| formula | space group | case | functional | result | lab value |
|---|---|---|---|---|---|
| B20-type manganese monogermanide | - | at 5 GPa | r²SCAN | electronic density of states near the Fermi level (within about 0.2 eV) 0.438 states/eV per atom; spin polarization around the Fermi energy -10.03 %; largest on-site spin moment 2.609 μ_B | MnGe (B20 cubic, P213) at ambient pressure: ordered moment 1.83 μB (for Mn, 10 K, neutron powder diffraction) |
| strontium copper oxide (SrCuO2) | No. 123 | cell parameters taken from CaCuO2 | GGA-PBEsol | electronic density of states near the Fermi level (within about 0.2 eV) 0.176 states/eV per atom; Fermi velocity averaged over the Fermi surface 6.731 10⁵ m/s; largest on-site spin moment 0.000 μ_B | - |
| cubic rhenium trioxide | - | +1% [111] uniaxial strain | LDA (VWN) | electronic density of states near the Fermi level (within about 0.2 eV) 0.219 states/eV per atom; Fermi velocity averaged over the Fermi surface 8.701 10⁵ m/s | - |
| intermetallic Sr2AuIn3 | No. 8 | - | r²SCAN | electronic density of states near the Fermi level (within about 0.2 eV) 0.454 states/eV per atom; polarization-averaged intraband plasma energy 3.409 eV; ⟨ρλ⟩ (orientational average) 24.80 10⁻¹⁶ Ω m² | - |
| Ti3Ge4Si2 | C222 | - | vdW-DF3-opt1 | electronic density of states near the Fermi level (within about 0.2 eV) 0.455 states/eV per atom | - |
| Ti2Nb2CN3 | No. 38 | - | HSE | electronic density of states near the Fermi level (within about 0.2 eV) 0.443 states/eV per atom | - |
| BaRhCoAs2 | I-4m2 | - | DFT-LDA | electronic density of states near the Fermi level (within about 0.2 eV) 0.876 states/eV per atom | - |
| intermetallic BaNiSn3 | No. 107 | - | SG4 | electronic density of states near the Fermi level (within about 0.2 eV) 0.358 states/eV per atom | - |